r2SCAN run on La₂Sn₂O₇ (210) [Fd3̄m] (remark: may be polar) finished: surface energy = 1.74 J/m²
ensemble Monte Carlo (on r2SCAN's valleys corrected by HSE06) run on NaSrAs [P6̄2m] finished: fall of the electrons' velocity between the field of its maximum and twice that field = 30 %, maximum drift velocity of electrons = 1.33 10⁷ cm/s, field at which electrons reach 90% of their maximum velocity = 28 kV/cm, electron mobility along the field by Monte Carlo = 490 cm²/(V s), field at the electrons' peak velocity = 37 kV/cm, mean energy of electrons at 100 kV/cm = 0.668 eV
r2SCAN run on Li11TiBi5 [Cm] finished: shear modulus = 21 GPa, Young's modulus = 51 GPa
Boltzmann equation in the hybrid HSE06, with Al's mass set to 88 run on CuCdAlTe₃ [Cc], temperature: 300, mass of: Al, mass: 88.0 finished: share of the lattice thermal conductivity that is tunnelling between modes at 300 K by the Boltzmann equation in HSE06, with one element's mass changed = 2.00 %, share of the heat-carrying phonons' scattering that is by four-phonon collisions at 300 K by the Boltzmann equation in HSE06, with one element's mass changed = 14.0 %, free path beyond which half of the heat is carried at 300 K by the Boltzmann equation in HSE06, with one element's mass changed = 156.0 nm, lattice thermal conductivity along a at 300 K by the Boltzmann equation in HSE06, with one element's mass changed = 4.48 W/(m K), lattice thermal conductivity along b at 300 K by the Boltzmann equation in HSE06, with one element's mass changed = 4.01 W/(m K), lattice thermal conductivity along c at 300 K by the Boltzmann equation in HSE06, with one element's mass changed = 4.45 W/(m K)
r2SCAN run on Sc₂MgO (101̄2) [P6₃/mmc] finished: surface energy = 1.11 J/m²
G0W0 from r2SCAN run on HfTeSe [P3m1] finished: narrowing of the bands at the Fermi level by G0W0 from r2SCAN = -20 %, occupied bandwidth by G0W0 from r2SCAN = 5.94 eV, quasiparticle weight Z at the Fermi level by G0W0 from r2SCAN = 0.74
r2SCAN, an upper bound run on TlNbTeO₆ [Ima2] finished: depth of the polar well = 5.2 meV per atom, barrier to reversing the polarisation = 5.2 meV per atom
HSE06+D3 run on cerussite (PbCO₃) finished: highest vibration at Γ, without the longitudinal shift, in HSE06 = 1551 cm⁻¹, share of the strongest infrared line in the strength of all, in HSE06 = 38 %, strength of the strongest infrared line in HSE06 = 1547 km/mol per formula unit, strength per volume of all the infrared lines in HSE06 = 61.19 km/mol per Å³, frequency of the strongest infrared line in HSE06 = 1461 cm⁻¹; vs experiment: highest zone-centre phonon = 1477 cm⁻¹ (298 K, Raman spectroscopy)